Computed values

[HSE06@PBE] anatase hafnium oxide(110) surface, 7.0 Å thin film: calculated VBM–CBM gap = 5.1 eV [experiment: bulk HfO2 (monoclinic, P21/c): band gap 5.8 eV]
[HSE06] BaCu₂In [R3̄m]: calculated VBM–CBM gap = 0.0 eV
[HSE06] La₂AsSb(112̄0) surface [P6₃/mmc], 11.0 Å thin film (remark: doubtful: the gap is so narrow that the bands may be crossed or inverted): calculated VBM–CBM gap = 0.0 eV
[r2SCAN+D3(BJ)] NbCoTe2 [P3m1], sheet, 2 layers: calculated VBM–CBM gap = 0.0 eV
[HSE12s] BaPdGe₂ [R3̄m]: calculated VBM–CBM gap = 0.0 eV
[HSE06] Mg₂HfO₄ [C2/m]: calculated VBM–CBM gap = 5.6 eV
[LDA] Y₂CuGa(110) surface [P4/mmm], 4.9 Å thin film: calculated VBM–CBM gap = 0.0 eV
[HSE06+D3(BJ)] GeSSe [Pccm]: calculated VBM–CBM gap = 2.2 eV
[PBEsol] WTiO4 [P21], (001) surface, 15.2 Å film (remark: doubtful: the gap is so narrow that the bands may be crossed or inverted): calculated VBM–CBM gap = 0.1 eV
[HISS] Fe₃GaSi₂ [P6/mmm]: calculated VBM–CBM gap = 0.0 eV
[HSE06] famatinite-type InGa₃N₄(100) surface, 11.6 Å thin film: calculated VBM–CBM gap = 1.5 eV [experiment: InGa3N4 (alloy, P63mc): band gap 2.55 eV (film, 105 nm, 295 K, optical transmission)]
[PBEsol] NbMo₂Pt(110) surface [Ama2], 6.1 Å thin film: calculated VBM–CBM gap = 0.0 eV
[PBEsol] Li₃TaO₄ (lithium orthotantalate) [C2/m], (010) face, 7.6 Å thin film: calculated VBM–CBM gap = 1.8 eV [experiment: bulk Li3TaO4 (alloy, Fm-3m): band gap 4.65 eV]
[r2SCAN+D3(BJ)-ATM] TiSiSb(100) surface [P4/nmm], 9.0 Å thin film: calculated VBM–CBM gap = 0.0 eV
[PBEsol] SnGeBi₂Se₅(010) surface [Cm], 5.8 Å thin film: calculated VBM–CBM gap = 1.0 eV
[LDA] Sc3Pd2Zn [P4/mmm], (110) surface, 7.0 Å film: calculated VBM–CBM gap = 0.0 eV
[HSE06+D3(BJ)] VSn₂Se₆ [C2/m] (remark: doubtful: the cells may differ in a second way, such as a distortion that only some of them made, so their differences needn't come from the stated change): calculated VBM–CBM gap = 0.0 eV
[HSE06] Al5P4Sb [Imm2]: calculated VBM–CBM gap = 1.1 eV
[HSE06] KNaPH [P3m1]: calculated VBM–CBM gap = 1.8 eV
[optB88-vdW] Hf4Ni2AsP [P-1]: calculated VBM–CBM gap = 0.0 eV
[vdW-DF-cx] PdAu₂Sn₆(100) surface [C2/m], 5.0 Å thin film: calculated VBM–CBM gap = 0.0 eV
[HSE03] W₄AlSe₈ [F4̄3m]: calculated VBM–CBM gap = 0.0 eV
[r2SCAN] SrIr₄Ga₂Ge₄ [I4̄2m] (remark: doubtful: the gap is so narrow that the bands may be crossed or inverted): calculated VBM–CBM gap = 0.1 eV
[PBEsol] Ti₅Nb(010) surface [Amm2], 4.9 Å thin film: calculated VBM–CBM gap = 0.0 eV
[N12-SX] NaAcTe₂(112̄0) surface [R3̄m], 9.4 Å thin film: calculated VBM–CBM gap = 2.5 eV
[HSE06] V5Cr4Zn [P4/mmm], (101) surface, 5.7 Å film: calculated VBM–CBM gap = 0.0 eV
[r2SCAN] TiNi₃Al₄(100) surface [I4/mmm], 3.9 Å thin film: calculated VBM–CBM gap = 0.0 eV
[HISS] Zr₃C₂O(010) surface [C2/m], 4.9 Å thin film: calculated VBM–CBM gap = 0.0 eV
[LDA] CuAgO₂ [I4₁22]: calculated VBM–CBM gap = 0.0 eV
[HSE06] Sc₅In₂Al(100) surface [I4/mmm], 8.9 Å thin film: calculated VBM–CBM gap = 0.0 eV
[HSE06] MgHfAs₂ [R3m]: calculated VBM–CBM gap = 0.0 eV
[HISS] Pd₂SnSe₃(0001) surface [P3̄m1], 5.0 Å thin film: calculated VBM–CBM gap = 0.0 eV